| compound | space group | method | result | experiment |
|---|---|---|---|---|
| Na$_2$InBr$_3$ | Immm, #71 | HSE06 | calculated lowest direct bandgap 3.02 eV | - |
| TlYSe$_2$ | P6$_3$/mmc, #194 | HSE06 | calculated lowest direct bandgap 2.84 eV; calculated band gap with SOC 1.53 eV | - |
| KTaB$_2$O$_6$ | Pmn2$_1$, #31 | HSE06 | calculated lowest direct bandgap 5.64 eV | - |
| SiAsH | P3m1, #156 | HSE06 | calculated lowest direct bandgap 3.67 eV | - |
| CsCo$_2$TaSe$_6$ | P$\bar{3}$1m, #162 | HSE06 | calculated lowest direct bandgap 0.91 eV | - |
| half-Heusler ScAuSn | F-43m | r2SCAN | calculated lowest direct bandgap 1.44 eV | - |
| LaSeF (lanthanum fluoride selenide) | P6$_3$/mmc, #194 | HSE06 | calculated lowest direct bandgap 2.63 eV | band gap = 2.81 eV (powder, diffuse reflectance) |
| LiLaGeS4 | Ama2 | HSE06 | calculated lowest direct bandgap 3.10 eV | - |